First-principles data

Cu (Cmcm) was studied in DFT-PBEsol, where its density of states within about 0.2 eV of the Fermi level equals 0.294 states/eV per atom, its mean Fermi velocity equals 10.32 10⁵ m/s and its energy relative to the I4/mmm structure equals 116.7 meV/atom. Within r2SCAN+SOC, a sheet of NbWS4 (+2.4% biaxial strain in its plane) is found to have a density of states within about 0.2 eV of the Fermi level of 0.358 states/eV per atom, an energy relative to the unstrained cell of 18.30 meV/atom and a mean in-plane stress, positive in tension of 3.735 N/m. Within DFT-PBE, monoclinic CuMnO2 (sheared by +5.4% between the [001] and [010] axes) (remark: not the ground state) is found to have a density of states within about 0.2 eV of the Fermi level of 0.077 states/eV per atom, a spin polarisation near the Fermi level of 99.54 %, a largest spin moment on one atom of 3.724 μB, an energy relative to the unstrained cell of 2.300 meV/atom and a shear stress of 1.165 GPa. In experiments on CuMnO2 (C2/m), the ordered moment is 3.03 μB (for Mn, roughly, at 4 K, by neutron diffraction, on a powder). B11 TiAu (P4/nmm) was studied in TPSS, where its density of states within about 0.2 eV of the Fermi level equals 0.529 states/eV per atom. Within MS2, Hf3V2N5 (R-3m, no. 166) (+2% equibiaxial strain in (0001)) is found to have a density of states within about 0.2 eV of the Fermi level of 0.518 states/eV per atom. Within PBEsol+D3(BJ), AuO4I (I-42m, no. 121) is found to have a density of states within about 0.2 eV of the Fermi level of 0.208 states/eV per atom. Within rev-vdW-DF2, CuFeOSe (P4/nmm, no. 129) (keeping the CuFeOS lattice) is found to have a density of states within about 0.2 eV of the Fermi level of 0.886 states/eV per atom, a spin polarisation near the Fermi level of -9.73 % and a largest spin moment on one atom of 3.559 μB. Within rVV10, SiGe (P63/mmc) is found to have a density of states within about 0.2 eV of the Fermi level of 0.372 states/eV per atom. Within DFT-PBE, α-Fe (-3% equibiaxial strain in (001)) is found to have a density of states within about 0.2 eV of the Fermi level of 0.977 states/eV per atom, a mean Fermi velocity of 3.951 10⁵ m/s, a spin polarisation near the Fermi level of 43.66 %, a largest spin moment on one atom of 2.140 μB, an energy relative to the unstrained cell of 19.74 meV/atom and a mean in-plane stress, positive in tension of -8.473 GPa. Experimentally, unstrained Fe (bcc, Im-3m) has an ordered moment of 2.2 μB (for Fe, 0 K, neutron diffraction). Within WC, InSn (P63/mmc, no. 194) is found to have a density of states within about 0.2 eV of the Fermi level of 0.527 states/eV per atom. Within WC, rhombohedral Sb (R-3m, no. 166) (remark: doubtful) is found to have a density of states within about 0.2 eV of the Fermi level of 0.085 states/eV per atom. Within LAK, Fe3Si (Pm-3m, no. 221) is found to have a density of states within about 0.2 eV of the Fermi level of 0.329 states/eV per atom, a mean Fermi velocity of 6.105 10⁵ m/s, a spin polarisation near the Fermi level of 1.96 % and a largest spin moment on one atom of 2.818 μB. In the lab, Fe3Si (DO3 ordered, Fm-3m) shows an ordered moment of 1.35 μB (for Fe, polarized neutron diffraction). Within DFT-PBE, NbSi2 (P6/mmm, no. 191) is found to have a density of states within about 0.2 eV of the Fermi level of 0.510 states/eV per atom and an energy relative to the P6422 structure of 471.6 meV/atom. InCuNiSn (F-43m, no. 216) was studied in r2SCAN+rVV10, where its density of states within about 0.2 eV of the Fermi level equals 0.483 states/eV per atom and its mean Fermi velocity equals 7.326 10⁵ m/s. Within DFT-PBEsol, KHg2 (Imma, no. 74) (uniaxial strain ∥ [100]: +2.4%, transverse dimensions constant) is found to have a density of states within about 0.2 eV of the Fermi level of 0.529 states/eV per atom. Within DFT-PBE, Sr3SnO (Pm-3m) (on the lattice of Ca3SnO) is found to have a density of states within about 0.2 eV of the Fermi level of 0.040 states/eV per atom.